First-principles data

crystal & space group & system & method & remark & result & experimental value \\
\hline
Co2Pd2Zn3 & I4/mmm & - & r²SCAN & - & magnetic moment 0.52 μB per atom & - \\
Zr2NbN3 & R3m, No. 160 & - & r²SCAN & - & shear modulus μ 176 GPa; elastic modulus (E) 436 GPa & - \\
Ga4Ru3O12 & P21/c & - & r²SCAN & - & average volume per atom 10.0 A^3/atom & - \\
MnFeSiO4 & Pnma, No. 62 & - & r²SCAN & - & bulk modulus B 137 GPa & - \\
Ba2YBiO6 & R-3, No. 148 & - & HSE06 & - & theoretical minimum direct band gap 3.89 eV & - \\
ZnPdF6 & R-3, No. 148 & - & r²SCAN & - & average volume per atom 12.1 A^3/atom & volume 12.10 Å³/atom (diffraction) \\
LiCa2RhH5 & P4/mmm, No. 123 & - & r²SCAN & - & average volume per atom 10.7 A^3/atom & - \\
Nb5Ge2 & P21/m, No. 11 & NM calculation & r²SCAN & - & average volume per atom 17.3 A^3/atom & - \\
Dy2Mn3Si & R-3m, No. 166 & - & r²SCAN & - & shear modulus μ 50 GPa; elastic modulus (E) 121 GPa & - \\
SrBeGe & P63/mmc, No. 194 & - & r²SCAN & - & ρ_calc 4.25 g cm⁻³; formation energy ΔEcp relative to the most competing phases 30 meV atom⁻¹; crystal binding energy relative to isolated atoms 3.61 eV atom⁻¹; N(EF) 0.20 per eV per atom & - \\
BaAl2I8 & P-4n2, No. 118 & (111) slab & r²SCAN & - & IP 5.97 eV & - \\
Sc2Sn2O5 & P4bm, No. 100 & - & r²SCAN+rVV10 & - & ρ_calc 5.22 g cm⁻³; formation energy ΔEcp relative to the most competing phases 84 meV atom⁻¹; crystal binding energy relative to isolated atoms 6.03 eV atom⁻¹ & - \\
Li3Be2As2Cl & I4/mmm, No. 139 & (105) slab & r²SCAN & - & surface energy σ 0.48 J m⁻² & - \\
Co2Ni6Cu2H5 & R-3m, No. 166 & - & r²SCAN & the magnetic order is undecided & magnetic moment 0.00 μB per atom & - \\
MnTiTe2 & P21/c, No. 14 & - & HSE06+D3 & - & maximum on-site magnetic moment 4.11 μB; μ_0M_s 0.00 T; lowest energy among non-FM spin configurations, referenced to FM -7 meV per magnetic atom & - \\
PNTe & Cmcm, No. 63 & - & r²SCAN+rVV10 & - & theoretical minimum direct band gap 0.61 eV & - \\